Crystal & Space group & System & experimental value & Functional & Remark & Result \\
\hline
PtTiSSe3 & #6 & -0.75% equibiaxial strain in (100) & - & rVV10 & - & lowest zone-center optical phonon frequency (negative if imaginary) 89.15 cm-1 \\
antifluorite Li2O & - & uniaxial strain ε = +3% along [001] & unstrained Li2O (antifluorite, Fm-3m): highest zone-centre phonon = 520 cm⁻¹ (powder, Raman spectroscopy) & BLYP & without LO-TO splitting & highest optical phonon frequency at Γ 514 cm-1 \\
PdNbTa2 & #123 & - & - & DFT-HSE06 & - & lowest zone-center optical phonon frequency (negative if imaginary) 90.14 cm-1 \\
SrAl2Te4 & I422 & - & - & DFT-HSE06 & - & volume 33.5 Å³ per atom \\
Ir7In & Fm-3m & - & - & TM & - & volume 14.6 Å³ per atom \\
ordered Cs0.5K0.5AgO2 & #5 & -2% equibiaxial strain in (001) & - & DFT-r2SCAN & - & lowest zone-center optical phonon frequency (negative if imaginary) 55.70 cm-1; mean electronic dielectric constant ε∞ 3.771; static refractive index n(0) averaged over directions 1.942 \\
CrYF6 & #148 & keeping the BiCrF6 lattice & - & DFT-PBEsol & without LO-TO splitting & highest optical phonon frequency at Γ 618 cm-1 \\
ordered Ba0.8Ca0.2S & #166 & - & - & r2SCANh & - & theoretical band gap 3.07 eV \\
ordered Si0.5Sn0.5 & #156 & - & - & MS-B86bl & - & E_f 0.19 eV per atom \\
Mg3Ba2Si & #166 & - & - & DFT-PBEsol & - & elastic stiffness c33 53.43 GPa; elastic stiffness c44 20.17 GPa; direction-averaged ωp 3.608 eV; ab-plane unscreened plasma frequency 2.941 eV; intraband plasma energy for polarisation parallel to the c axis 4.665 eV; directionally averaged resistivity–mean free path product 19.95 10⁻¹⁶ Ω m² \\
Cd5SeTe4 & R3m & -2% biaxial strain in the (0001) plane & unstrained Cd5SeTe4 (alloy, F-43m): band gap = 1.43 eV (photoluminescence) & rev-vdW-DF2 & - & theoretical band gap 0.20 eV \\
Cs2TeBr4I2 & #139 & - & - & DFT (LDA) & - & volume 35.6 Å³ per atom \\
Ba4LiAg3P4 & Imm2 & - & - & DFT-r2SCAN & - & E_f -0.94 eV per atom \\
CdSe & #87 & - & - & DFT-HSE06 & - & lowest zone-center optical phonon frequency (negative if imaginary) 29.91 cm-1 \\
PtTa2Zr2 & #139 & - & - & DFT-PBEsol & - & volume 18.5 Å³ per atom \\
Al3InSc2N6 & #164 & - & - & PET-OMAD-S+D3(BJ) (machine-learned potential) & - & volume 9.7 Å³ per atom \\
GaAl2N3 & P4/nmm & at 10 GPa & - & DFT-PBEsol & without LO-TO splitting & highest optical phonon frequency at Γ 827 cm-1 \\
ordered Al0.2Ga0.8N & #87 & - & Al0.2Ga0.8N (alloy, P63mc): optical gap = 3.88 eV (film, n-type, on sapphire, from transmission cut-off near 320 nm, nominal composition, optical transmission) & DFT-HSE06 & - & theoretical lowest direct band-gap energy E_dir 2.815 eV \\
Zr6C2N & #162 & - & - & HSE12s & - & theoretical band gap 0.00 eV \\
LuYLi6As4 & #12 & ε_biax = +3% in the (100) plane, all other strains zero & - & DFT-r2SCAN & - & strain energy per atom 14.51 meV atom⁻¹; mean in-plane stress σ∥ (positive = tensile) 4.242 GPa \\
KGeO3 & P4mm & - & - & SevenNet-0 (machine-learned potential) & - & volume 14.8 Å³ per atom \\
SnPtPd2 & #123 & -3% equibiaxial strain in (001) & - & rVV10 & without LO-TO splitting & highest optical phonon frequency at Γ 207 cm-1 \\
MoN2F4 & #2 & - & - & rVV10 & - & volume 16.1 Å³ per atom \\
MgSeO4 & #31 & - & - & DFT-HSE06 & - & theoretical band gap 5.33 eV \\